fergusonite LaNbO4 [C2/c], +0.8% uniaxial strain along [001]; DFT (PBEsol); average volume per atom: 13.6 A^3/atom; vs experiment: unstrained LaNbO4 (C2/c): volume 13.85 Å³/atom (diffraction)
rhombohedral NaAcSeTe [R3m]; BEEF-vdW; reciprocal of the direction-averaged inverse hole effective mass: 0.696 m_0